{"formula": "Ni3Y", "sg": "Pm-3m", "xc": "PET-OMat-S (machine-learned potential)", "volume [Å³ per atom]": 14.2, "experiment": "Ni3Y (R-3m): volume 14.57 Å³/atom (diffraction)"}
{"formula": "Au3Cu3Sn2", "sg": "Amm2", "case": "-3% uniaxial strain along [010]", "xc": "GGA-PBEsol", "volume [Å³ per atom]": 16.4}
{"formula": "SrPbAsBr", "sg": "Pmm2", "case": "at 1.5 GPa", "xc": "PBE+D3", "remark": "doubtful: it relaxed to a cell whose proportions differ from the given one's by over 8%", "volume [Å³ per atom]": 40.2}
{"formula": "Al2Ni", "sg": "Fm-3m", "xc": "GGA-PBEsol", "volume [Å³ per atom]": 14.9}
{"formula": "ordered Zr0.5Ti0.5O2", "sg": "R-3m", "xc": "r²SCAN", "volume [Å³ per atom]": 10.1}
{"formula": "zinc-blende AlN", "xc": "PBE+D3", "volume [Å³ per atom]": 10.6, "experiment": "AlN (P63mc): volume 10.43 Å³/atom (diffraction)"}
{"formula": "MnCdSe2", "sg": "Cm", "xc": "GGA-PBEsol", "volume [Å³ per atom]": 25.8}
{"formula": "ordered Ga0.8Al0.2P0.4As0.6", "sg": "R3m", "xc": "GFN1-xTB (tight binding)", "volume [Å³ per atom]": 23.1}
{"formula": "RuTiO3", "sg": "R3c", "case": "biaxial ε_∥ = -1%, (0001) plane", "xc": "r²SCAN", "volume [Å³ per atom]": 10.2}
{"formula": "Hf2YKO6", "sg": "Amm2", "xc": "GGA-PBEsol", "volume [Å³ per atom]": 13.6}
{"formula": "TiO2", "sg": "P3221", "xc": "PET-MAD-S 1.6 (machine-learned potential)", "volume [Å³ per atom]": 19.7, "experiment": "TiO2 (P42/mnm): volume 10.41 Å³/atom (diffraction)"}
{"formula": "AlGa2ScO6", "sg": "R3", "xc": "MACE-MPA-0+D3(BJ) (machine-learned potential)", "volume [Å³ per atom]": 10.0}